Calculated properties

Within r2SCAN+rVV10, trigonal Al2P (No. 164) is found to have a density of states within about 0.2 eV of the Fermi level of 0.359 states/eV per atom.

Within r2SCAN, monoclinic Cd2ZnC3N6 (No. 12) (biaxially strained by +1% in the (010) plane) is found to have a lattice constant a of 6.026 Å, a lattice constant b of 10.23 Å, a lattice constant c of 5.226 Å, a density of 4.578 g/cm³, a mean distance to the nearest neighbour of 1.499 Å and a shortest distance from Cd to its first shell of neighbours of 2.364 Å.

Within PBEsol, CsInO2 (R-3m) is found to have a static permittivity of 15.

hexagonal Rh5Pt (No. 189) was studied in PET-OMat-S (machine-learned potential), where its shear modulus (Hill average) equals 78.61 GPa, its Young's modulus (Hill average) equals 213.6 GPa, its elastic constant C11 equals 394.9 GPa, its elastic constant C12 equals 179.8 GPa, its elastic constant C13 equals 176.0 GPa and its elastic constant C33 equals 413.3 GPa.

orthorhombic Sn2Au (No. 58) was studied in BEEF-vdW (remark: doubtful: it relaxed to a cell whose proportions differ from the given one's by over 8%), where its volume equals 27 Å³ per atom. In experiments on Sn2Au (Pbca), the volume is 23.88 Å³/atom (diffraction).

MgTaPt6 (Cmmm) was studied in HSE06, where its bulk modulus equals 241 GPa.

Within HSE06+D3(BJ), monoclinic Bi3SbS4F4 (No. 6) (remark: doubtful: the cell and its end members may not have kept one structure) is found to have an energy of mixing from BiSF and SbSF in the Pnma structure of 1.446 meV/atom.

Within HSE06, orthorhombic GaV3N (No. 63) is found to have a computed band gap of 0.0 eV.

Within PBEsol, InCu3O2 (R-3m) (at 5 GPa) is found to have a computed band gap of 0.0 eV.

tetragonal Cu2PtFe (No. 99) (lattice fixed to that of FeNiCu2) was studied in PBEsol, where its density of states within about 0.2 eV of the Fermi level equals 0.617 states/eV per atom, its mean Fermi velocity equals 4.644 10⁵ m/s, its spin polarisation near the Fermi level equals -26.25 % and its largest spin moment on one atom equals 2.379 μB.

Within PBEsol, LaPd2Pt2Ag (Imm2) is found to have a volume of 18 Å³ per atom.

Within rVV10, Cu2Bi2O2SSe (P4mm) (-2.4% uniaxial strain along [001]) is found to have a computed band gap of 0.3 eV. In experiments on unstrained BiCuOS0.5Se0.5 (alloy, P4/nmm), the band gap is 0.89 eV (infrared diffuse reflectance).

Within PBEsol, monoclinic AuAgBa2Sb2 (No. 7) (uniaxial strain ε = +1% along [100]) (remark: without LO-TO splitting) is found to have a top optical phonon of 166 cm⁻¹.

Within HSE06, rhombohedral NiCrO3 (No. 148) is found to have a volume of 9 Å³ per atom.

NiCoAl (Cmcm) was studied in r2SCAN, where its net moment equals 0.6 μB per atom.

tetragonal PbCs2Cl2Br2 (No. 139) was studied in SevenNet-0 (machine-learned potential), where its energy of formation equals -1.7 eV per atom.

Within HSE06, CaAgZnSi2 (I-4m2) (-1.5% biaxial strain in the (001) plane) is found to have a lowest optical phonon at the zone centre (negative if imaginary) of 102.2 cm⁻¹.

rhombohedral Ga3Co4Mn (No. 166) (biaxially strained by -1.2% in the (0001) plane) was studied in r2SCAN, where its density of states within about 0.2 eV of the Fermi level equals 0.527 states/eV per atom, its spin polarisation near the Fermi level equals 30.29 %, its largest spin moment on one atom equals 3.316 μB, its energy relative to the unstrained cell equals 4.271 meV/atom and its mean in-plane stress, positive in tension equals -4.973 GPa.

Within SevenNet-l3i5 (machine-learned potential), monoclinic Au4Nb (No. 12) is found to have a volume of 18 Å³ per atom.

Within PBEsol, orthorhombic Au2Cs4PSb (No. 38) (remark: doubtful) is found to have a mean electronic relative permittivity of 7.409 and a long-wavelength refractive index (mean over directions) of 2.722.

Within BEEF-vdW, hexagonal CuIn (No. 194) (remark: without LO-TO splitting) is found to have a top optical phonon of 210 cm⁻¹.

Within PBEsol, tetragonal Zn2Pt (No. 139) is found to have a resistivity times mean free path, ρλ (in the basal plane) of 10.53 10⁻¹⁶ Ω m² and a resistivity times mean free path, ρλ (along c) of 7.316 10⁻¹⁶ Ω m².

trigonal Zn2Pt2LaBa (No. 164) was studied in MACE-MPA-0 (machine-learned potential), where its bulk modulus equals 60 GPa.

Within HSE06, tetragonal AlCaBa2 (No. 99) is found to have a volume of 45 Å³ per atom.

Within PBEsol, tetragonal ScSi2NbO8 (No. 119) is found to have a volume of 10 Å³ per atom.

Within SevenNet-l3i5 (machine-learned potential), orthorhombic AuCuRb2O4 (No. 38) is found to have a transverse speed of sound in a polycrystal of 1.692 km/s and an elastic Debye temperature of 202.3 K.

BeCd3Te3S (Cm) was studied in WC, where its energy of formation equals -0.4 eV per atom.

Cs2KTl3I6 (Cm) was studied in PBEsol, where its energy of formation equals -1.2 eV per atom.

Within HSE06, rock salt GaTe (uniaxial strain ε = -2% along [111]) (remark: without LO-TO splitting) is found to have a top optical phonon of 81 cm⁻¹. In the lab, unstrained GaTe (C2/m) shows a highest zone-centre phonon of 284 cm⁻¹ (Raman scattering).

Within PBEsol, hexagonal Be2Li2PAs (No. 187) is found to have a volume of 14 Å³ per atom.

tetragonal RuHfBaAs2 (No. 119) was studied in SCAN, where its density of states within about 0.2 eV of the Fermi level equals 0.493 states/eV per atom.

Within LAK, rhombohedral InCsBr2 (No. 166) (biaxially strained by +1.5% in the (0001) plane) is found to have a computed smallest direct gap of 3.217 eV.